First-principles data

DFT-r2SCAN gives AlIn2P2Sb [Imm2] a computed smallest direct gap of 0.690 eV.
PBE+D3(BJ) gives MgCd2STe2 [Imm2] a computed band gap of 0.86 eV.
PET-OMat-S (machine-learned potential) gives akimotoite (MgSiO3) (ε_[0001] = -1%, uniaxial) (remark: without LO-TO splitting) a top optical phonon of 769 cm⁻¹. As measured, unstrained MgSiO3 (R-3) has a highest zone-centre phonon of 802 cm⁻¹ (powder, 293 K, Raman spectroscopy).
DFT (LDA) predicts that TiMg2SiO6 [R3] (ε_[0001] = +2%, uniaxial) has a computed band gap of 3.48 eV.
DFT-PBE predicts that B8 BaO (biaxially strained by +0.5% in the (0001) plane) has an energy relative to the unstrained cell of 0.372 meV/atom and a mean in-plane stress, positive in tension of 0.765 GPa.
rVV10 gives AlRh4Zr2As [R-3m] an energy of formation of -0.74 eV per atom.
PET-MAD-S 1.6 (machine-learned potential) predicts that rocksalt AlSb has an energy of formation of 0.04 eV per atom. In experiments on AlSb (zincblende, F-43m), the formation enthalpy is -50.4 kJ/mol (298.15 K).
DFT-PBE predicts that ilmenite TiNiO3 (+2.4% strain along the [1-100] axis, no transverse cell relaxation) has a largest spin moment on one atom of 1.536 μB, an energy relative to the unstrained cell of 5.224 meV/atom and a uniaxial stress, positive in tension of 7.095 GPa. Experimentally, unstrained TiNiO3 (R-3) has an ordered moment of 2.25 μB (powder, for Ni, neutron diffraction).
DFT-PBEsol predicts that Mo2As2O [R-3m] (ε_[0001] = +1.5%, uniaxial) has a density of states within about 0.2 eV of the Fermi level of 0.711 states/eV per atom, an energy relative to the unstrained cell of 2.316 meV/atom and a uniaxial stress, positive in tension of 2.536 GPa.
PET-OMat-S (machine-learned potential) predicts that Cr2Pt2SnSb [R3m] (remark: not the ground state) has an elastic constant C44 of 25.49 GPa.
DFT-r2SCAN gives ordered Rb0.5K0.5Ag [Fm-3m] (P = 2 GPa) a density of states within about 0.2 eV of the Fermi level of 0.119 states/eV per atom.
DFT-PBEsol predicts that InGaN2 [Cm] (-3% uniaxial strain along [001]) has a longest distance from In to its first shell of neighbours of 2.158 Å and a mean transverse strain of 0.898 %.
rev-vdW-DF2 predicts that ZnS [P63/mmc] has a computed smallest direct gap of 1.810 eV. When ZnS (zincblende, F-43m) is measured, the band gap is 3.7 eV (300 K).
DFT-PBEsol gives ordered Sc0.75In0.25N [C2/c] a volume of 11.5 Å³ per atom.
DFT-r2SCAN predicts that ordered Mg0.25Cd0.25Zn0.5S [Amm2] (biaxially strained by +3.6% in the (010) plane) has a longest distance from Cd to its first shell of neighbours of 2.559 Å and a strain normal to the (010) plane of -2.650 %.
SevenNet-0 (machine-learned potential) predicts that Bi4AsO4I [C2/m] (ε_[001] = -1.5%, uniaxial) has a volume of 20.4 Å³ per atom.